{"compound": "C1b MnPtSb", "method": "DFT-PBE", "lattice constant a [Å]": 6.229, "observed": "a = 6.195 Å (diffraction)"}
{"compound": "cubic ordered Cd0.75Zn0.25S", "space_group": "P-43m", "system": "substitutional aluminum impurity at the zinc site (Al_Zn), 1 out of 4", "method": "DFT-r2SCAN", "lattice constant a [Å]": 5.782, "mean distance from the doped site to its 4 nearest neighbours [Å]": 2.287, "change in volume per atom [%]": 1.135}
{"compound": "AlGaCl6", "system": "Zn substituting for Ga in a sheet, 1 in 4", "method": "DFT-PBEsol", "lattice constant a [Å]": 5.986, "height between the outermost atoms [Å]": 2.718, "mean distance from the doped site to its 6 nearest neighbours [Å]": 2.410, "change in area per atom [%]": 0.083}
{"compound": "orthorhombic ordered PtGe0.5Si0.5", "space_group": "Pmc21", "method": "DFT-PBE", "lattice constant a [Å]": 3.691, "lattice constant b [Å]": 6.101, "lattice constant c [Å]": 5.738, "density [g/cm³]": 12.62, "mean distance to the nearest neighbour [Å]": 2.450, "shortest distance between two atoms [Å]": 2.405}
{"compound": "trigonal ordered Cd0.5Zn0.5S0.5Se0.5", "space_group": "P3m1", "system": "substitutional chlorine impurity at the sulfur site (Cl_S), 1 out of 9", "method": "DFT-r2SCAN", "lattice constant a [Å]": 4.093, "lattice constant c [Å]": 6.778, "mean distance from the doped site to its 4 nearest neighbours [Å]": 2.768, "change in volume per atom [%]": 2.546}
{"compound": "orthorhombic La2Ru6InSi3", "space_group": "Pmm2", "system": "substitutional yttrium impurity at the lanthanum site (Y_La) (next to 2 In, 2 La, 12 Ru and 4 Si), 1 out of 4", "method": "DFT-PBEsol", "lattice constant a [Å]": 3.691, "lattice constant b [Å]": 5.573, "lattice constant c [Å]": 9.984, "mean distance from the doped site to its 20 nearest neighbours [Å]": 3.424, "change in volume per atom [%]": -1.323}
{"compound": "cubic In", "space_group": "I-43m", "system": "substitutional lead (Pb_In) (site 1 of 4), 1 out of 29", "method": "DFT-PBE", "lattice constant a [Å]": 11.75, "mean distance from the doped site to its 16 nearest neighbours [Å]": 3.664, "change in volume per atom [%]": 0.274}
{"compound": "cubic ordered Ge0.125Sn0.875", "space_group": "P-43m", "system": "substitutional indium impurity at the germanium site (In_Ge), 1 out of 4", "method": "DFT-PBE", "lattice constant a [Å]": 6.565, "mean distance from the doped site to its 4 nearest neighbours [Å]": 2.854, "change in volume per atom [%]": 0.826}
{"compound": "tetragonal LaRu2Si2", "space_group": "I4/mmm", "method": "DFT-PBE", "lattice constant a [Å]": 4.243, "lattice constant c [Å]": 9.998, "observed": "a = 4.22, c = 9.951 Å (diffraction)"}
{"compound": "MnP-type PtGe", "space_group": "Pnma", "system": "Sn substituting for Ge, 1 in 16", "method": "DFT-PBEsol", "lattice constant a [Å]": 5.785, "lattice constant b [Å]": 3.711, "lattice constant c [Å]": 6.106, "mean distance from the doped site to its 6 nearest neighbours [Å]": 2.684, "change in volume per atom [%]": 1.246}
{"compound": "cubic MgCuSn", "space_group": "F-43m", "method": "DFT-PBEsol", "lattice constant a [Å]": 6.155, "observed": "a = 6.262 Å (MgAgAs type)"}
{"compound": "SnSi2Ge3", "space_group": "I-4m2", "method": "DFT-PBE", "lattice constant a [Å]": 4.092, "lattice constant c [Å]": 17.51}
{"compound": "orthorhombic ordered Ni2Ge0.5Si0.5", "space_group": "Pmn21", "method": "DFT-PBEsol", "lattice constant a [Å]": 3.735, "lattice constant b [Å]": 5.006, "lattice constant c [Å]": 7.095, "density [g/cm³]": 8.397, "mean distance to the nearest neighbour [Å]": 2.324, "shortest distance between two atoms [Å]": 2.299}
{"compound": "orthorhombic ordered PdGe0.5Si0.5", "space_group": "Pmn21", "method": "DFT-PBE", "lattice constant a [Å]": 3.466, "lattice constant b [Å]": 5.819, "lattice constant c [Å]": 6.273, "density [g/cm³]": 8.230, "mean distance to the nearest neighbour [Å]": 2.495, "shortest distance between two atoms [Å]": 2.453}
{"compound": "tetragonal Li2ZnCl4", "space_group": "I41/amd", "system": "substitutional sulfur impurity at the chlorine site (S_Cl), 1 out of 16", "method": "DFT-PBEsol", "lattice constant a [Å]": 7.225, "lattice constant c [Å]": 10.29, "mean distance from the doped site to its 4 nearest neighbours [Å]": 2.503, "change in volume per atom [%]": 0.180}
{"compound": "15R-ZnS", "space_group": "R3m", "system": "substitutional selenium impurity at the sulfur site (Se_S) (site 4 of 5), 1 out of 20", "method": "DFT-r2SCAN", "lattice constant a [Å]": 3.819, "lattice constant c [Å]": 46.85, "mean distance from the doped site to its 4 nearest neighbours [Å]": 2.418, "change in volume per atom [%]": 0.771}
{"compound": "monoclinic ordered K0.5Na0.5HS", "space_group": "Pm", "method": "DFT-PBE", "lattice constant a [Å]": 4.227, "lattice constant b [Å]": 4.947, "lattice constant c [Å]": 6.327}
{"compound": "B4N3P", "space_group": "Cm", "method": "DFT-PBEsol", "lattice constant a [Å]": 5.980, "lattice constant b [Å]": 2.565, "lattice constant c [Å]": 9.259}
{"compound": "galena (PbS)", "space_group": "Fm-3m", "method": "DFT-PBEsol", "lattice constant a [Å]": 5.902, "density [g/cm³]": 7.730, "mean distance to the nearest neighbour [Å]": 2.951, "mean distance from S to its 6 nearest neighbours [Å]": 2.951, "observed": "a = 5.94 Å (cubic), density = 7.596 g/cm³ (galena, calculated from lattice constants, X-ray cell)"}
{"compound": "cubic Sn4GeC3", "space_group": "P-43m", "method": "DFT-PBE", "lattice constant a [Å]": 5.373}
{"compound": "sanmartinite (ZnWO4)", "method": "DFT-PBEsol", "lattice constant a [Å]": 4.671, "lattice constant b [Å]": 5.718, "lattice constant c [Å]": 4.927, "density [g/cm³]": 7.905, "mean distance to the nearest neighbour [Å]": 1.881, "β of the conventional cell [°]": 90.61, "observed": "a = 4.68, b = 5.712, c = 4.933 Å (wolframite, powder x-ray diffraction, on the paper's own axes), density = 7.872 g/cm³ (sanmartinite, X-ray density)"}
{"compound": "TaW2", "space_group": "Fmmm", "system": "under -1.2% of biaxial strain in the (001) plane ({110} on the underlying cubic axes)", "method": "DFT-PBE", "lattice constant a [Å]": 3.177, "lattice constant b [Å]": 4.519, "lattice constant c [Å]": 13.78}
{"compound": "monoclinic BiSbTe3", "space_group": "P21/m", "method": "r2SCAN+D3(BJ)", "lattice constant a [Å]": 7.517, "lattice constant b [Å]": 4.334, "lattice constant c [Å]": 10.71, "density [g/cm³]": 6.979, "mean distance to the nearest neighbour [Å]": 3.018, "β of the conventional cell [°]": 103.4}
{"compound": "tetragonal ScSnSe2I", "space_group": "I-4m2", "system": "substitutional lithium impurity at the tin site (Li_Sn), 1 out of 5", "method": "DFT-PBE", "lattice constant a [Å]": 4.464, "lattice constant c [Å]": 16.58, "mean distance from the doped site to its 6 nearest neighbours [Å]": 2.993, "change in volume per atom [%]": -3.474}